| compound | space group | system | experiment | method | remark | net magnetic moment [μB/atom] |
|---|---|---|---|---|---|---|
| EuIn2SiGe | I4mm, tetragonal | - | - | PBE | - | 1.41 |
| Na2LiOs2O6 | R-3, rhombohedral | - | - | AM05 | - | 0.05 |
| V3Sb2Se3 | P-62m | on the lattice of V3As2Se3 | - | LDA | - | 0.38 |
| σ-nickel diphosphate | - | -1% equibiaxial strain in (001) | - | HSEsol | not the ground state | 0.36 |
| L12 Ni3Fe | Pm-3m | - | saturation moment per atom = 1.183 μB (magnetic induction) | BLYP | - | 1.21 |
| CoAgAl2 | P4/mmm | - | - | PBEsol | - | 0.13 |
| fcc nickel | - | - | saturation moment per atom = 0.61 μB (fcc, 0 K) | TPSS | - | 0.62 |
| MnCoPd3Ni3 | P-4m2, tetragonal | - | - | PBEsol | - | 1.10 |
| L12 Fe3Pt | Pm-3m | -1% uniaxial strain along [001] | unstrained Fe0.75Pt0.25 (alloy, Fm-3m): saturation moment per atom = 2.2 μB (magnetization) | LDA | - | 1.87 |
| Cd2MnTe3 | Cm, monoclinic | uniaxial [010] strain of +1% | - | LDA | - | 0.00 |
| PbFCl-type neodymium oxide chloride | - | same cell size and shape as NdOBr | - | PBEsol | - | 1.00 |
| ordered Mn3Sn0.5Ge0.5 | P4/mmm, tetragonal | uniaxial [100] strain of +1% | - | PBE | not the ground state | 1.61 |